Computed values

Within r2SCAN, TaMoS4 (Pmm2) is found to have an atomic volume of 21.6 Å³/atom.

Within HSE06+D3, AgHg2Te2I (No. 44) is found to have an atomic volume of 33.9 Å³/atom.

Within r2SCAN, KAlTiO4 (No. 82) is found to have an atomic volume of 17.3 Å³/atom.

Within r²SCAN+rVV10, KCaI3 (Cmcm) is found to have an atomic volume of 39.3 Å³/atom.

GaTeBr (P3m1) was studied in r²SCAN+rVV10, where its atomic volume equals 32.1 Å³/atom.

Within r2SCAN, CaTi2N3 (P-3m1) is found to have an atomic volume of 10.8 Å³/atom.

Within rev-vdW-DF2, SbIF2 (No. 8) is found to have an atomic volume of 25.7 Å³/atom.

CsPbBrF2 (No. 99) was studied in r2SCAN, where its atomic volume equals 29.8 Å³/atom.

ThAlH (Cmcm) was studied in r²SCAN+rVV10, where its atomic volume equals 18.0 Å³/atom.

CaPdSb (No. 62) was studied in r2SCAN, where its atomic volume equals 22.6 Å³/atom.

Within PBEsol, SrRh2GeSi (No. 107) is found to have an atomic volume of 18.0 Å³/atom.

Within PBEsol, Au4TlPbSb2 (Pm) is found to have an atomic volume of 24.3 Å³/atom.

KF5 (No. 42) was studied in vdW-DF3-opt2, where its atomic volume equals 14.7 Å³/atom.

RhZr2N2 (No. 139) was studied in r2SCAN, where its atomic volume equals 12.6 Å³/atom.

Within r2SCAN, Nb2Ir2SnSb (No. 115) is found to have an atomic volume of 20.0 Å³/atom.

YbAuSb (No. 186) was studied in PBEsol, where its atomic volume equals 23.2 Å³/atom. When it is measured, the volume is 22.87 Å³/atom (diffraction).

Within r2SCAN, W3Re2B4C3 (No. 156) is found to have an atomic volume of 9.8 Å³/atom.

LaAcIn (No. 194) was studied in r2SCAN, where its atomic volume equals 35.1 Å³/atom.

Within r²SCAN+rVV10, LiCaAcN2 (No. 156) is found to have an atomic volume of 16.8 Å³/atom.

Within PBEsol, Sr2TaTcO6 (No. 225) is found to have an atomic volume of 12.6 Å³/atom.

Within PBE, LiMg2In (No. 59) is found to have an atomic volume of 21.2 Å³/atom.

Au3Tl2Sb2 (No. 10) was studied in r2SCAN, where its atomic volume equals 27.9 Å³/atom.

Na2TiO3 (No. 14) was studied in r²SCAN+rVV10, where its atomic volume equals 13.1 Å³/atom.

Al5AsO9 (No. 36) was studied in r2SCAN, where its atomic volume equals 11.4 Å³/atom.

calcite-type aluminum orthoborate was studied in r²SCAN+rVV10, where its atomic volume equals 7.9 Å³/atom. When it is measured, the volume is 7.91 Å³/atom (diffraction).

Within r2SCAN, Pd3Sb (No. 63) is found to have an atomic volume of 16.4 Å³/atom.

RbAcO2 (R-3m) was studied in HSE06, where its atomic volume equals 21.4 Å³/atom.

K2LiCuSi4 (No. 40) was studied in r2SCAN, where its atomic volume equals 26.3 Å³/atom.

Within rev-vdW-DF2, Na2ReNCl4 (No. 44) is found to have an atomic volume of 24.2 Å³/atom.

Within r2SCAN, LaYSc (No. 160) is found to have an atomic volume of 31.3 Å³/atom.

Ba3O2Te (No. 71) was studied in r2SCAN, where its atomic volume equals 28.8 Å³/atom.

RhAsS (Pmn21) was studied in r2SCAN, where its atomic volume equals 16.8 Å³/atom.